First-principles data

We ran r2SCAN meta-GGA on YbScRh2Te2 [P-4m2] (-0.5% biaxial strain in the (001) plane) and found that its length of lattice vector a is 4.474 Å, its length of lattice vector c is 6.420 Å, its ρ_calc is 8.773 g/cm^3, its nearest-neighbor distance averaged over all atoms is 2.731 Å, its d_min(Rh–first shell) is 2.682 Å and its maximum distance from Rh to its first-shell neighbors is 2.828 Å.
When cubic CuNi [Pm-3m] is calculated with PBEsol+DMFT, the largest screened d-shell local moment in the paramagnetic phase is 0.269 Bohr magnetons, the largest instantaneous d-shell magnetic moment is 0.991 Bohr magnetons and the m*/m_band is 2.053.
When hexagonal Hg3Ru2Y [P6/mmm] is calculated with PBEsol+SOC, the total magnetic moment per atom is 0.27 μB per atom.
We ran PBEsol+SOC on cubic CoFe2Ge [F-43m] (+2% uniaxial deformation along [001]) and found that its total magnetic moment per atom is 1.25 μB per atom. As measured, unstrained CoFe2Ge (F-43m) has a saturation moment per atom of 1.25 μB (polycrystal, 5 K, SQUID magnetometry at 5 T).
When monoclinic C3H9ClSi [P21/m] is calculated with PBEsol+D3(BJ), the calculated bandgap is 5.77 eV.
We ran PBEsol+SOC on orthorhombic Fe4EuCaSi4 [Cmmm] ((010)-plane biaxial strain: -2%) and found that its DOS near E_F (about ±0.2 eV) is 1.311 states/eV per atom, its highest spin moment of any atom is 6.312 Bohr magnetons and its largest single-atom μ_orb (magnitude) is 0.514 Bohr magnetons.
We ran GGA-PBEsol on rhombohedral Ca3SO6 [R-3] and found that its B_0 is 137 GPa.
We ran TASK on tetragonal Cu2NiFe [I-4m2] and found that its DOS near E_F (about ±0.2 eV) is 0.632 states/eV per atom, its mean carrier speed at the Fermi energy is 3.265 10⁵ m/s, its electron spin polarization in an energy window around E_F is -60.18 % and its highest spin moment of any atom is 3.324 Bohr magnetons.
We ran PET-OMat-S (machine-learned potential) on Gd4SnPTe2 [Imma] (C2/m order with 62% unlike pairs) and found that its B_0 is 56 GPa.
When orthorhombic AlIn5P5Sb [Pmm2] (-2% uniaxial deformation along [100]) is calculated with r2SCAN meta-GGA, the atomic volume is 25.9 Å3/atom.
When hexagonal BiCuSr [P-6m2] is calculated with WC, the formation enthalpy is -0.53 eV per atom.
We ran r2SCAN meta-GGA on monoclinic Ga2Mn2Sc2C [C2/m] ((001)-plane biaxial strain: -1.6%) and found that its atomic volume is 14.1 Å3/atom.
We ran PBEsol+D3(BJ)-ATM on tetragonal GeSe2 [I-42d] (pressure: 2 GPa) (remark: doubtful: it relaxed to a cell whose proportions differ from the given one's by over 8%) and found that its atomic volume is 23.1 Å3/atom.
When tetragonal Zn4Ni8Ti2ScZr [I4/mmm] is calculated with GGA-PBEsol, the formation enthalpy is -0.42 eV per atom.
We ran r²SCAN+D3(BJ) on triclinic C10H20N6NiO8S2 [P-1] (pressure: 0.5 GPa) and found that its atomic volume is 8.7 Å3/atom. Experimentally, C10H20N6NiO8S2 (P-1) at ambient pressure has a volume of 9.36 Å³/atom (293 K, diffraction).
We ran GGA-PBEsol on rutile (TiO2) and found that its calculated lowest direct bandgap is 1.831 eV. Measurements on it find a smallest direct gap of 3.2 eV (rutile).
When orthorhombic Au2BaSiSe4 [I222] is calculated with BLYP, the CBM effective mass is 0.28 mₑ.
When cubic Ni3CoSe4 [P-43m] ((110)-plane biaxial strain: -1.5%) is calculated with DFT-LDA, the DOS near E_F (about ±0.2 eV) is 0.852 states/eV per atom, the electron spin polarization in an energy window around E_F is 17.41 %, the highest spin moment of any atom is 0.732 Bohr magnetons, the MCA energy (positive for easy-axis anisotropy) is 0.001 meV/atom, the MCA energy density (+ easy axis, − easy plane) is 0.008 MJ/m³ and the μ_orb of the most magnetic element is 0.029 Bohr magnetons.
When rhombohedral AgKC2N2 [R-3m] (-3% strain along [1-100], no Poisson relaxation) is calculated with DD-RSH-CAM, the calculated lowest direct bandgap is 7.116 eV.
When rhombohedral Hg2Mg3STe4 [R3m] is calculated with PET-OMat-S (machine-learned potential), the elastic tensor component C44 is 10.97 GPa, the isotropic Poisson ratio (VRH) is 0.343, the v_L (polycrystal) is 3.237 km s⁻¹, the polycrystalline transverse sound velocity is 1.584 km s⁻¹ and the Debye temperature from elastic constants is 165.0 K.
We ran optPBE-vdW on Ti2WAl [P4/mmm] and found that its B_0 is 142 GPa.
When cubic RuNbLiSi [F-43m] is calculated with GGA-PBEsol, the atomic volume is 13.4 Å3/atom.
When orthorhombic F [Fmmm] is calculated with TASK, the CBM effective mass is 2.53 mₑ.
When Ti3Rh6SnGe2 [Immm] is calculated with r²SCAN+SOC (remark: doubtful: it includes the strain energy of another functional's geometry), the formation enthalpy is -0.81 eV per atom.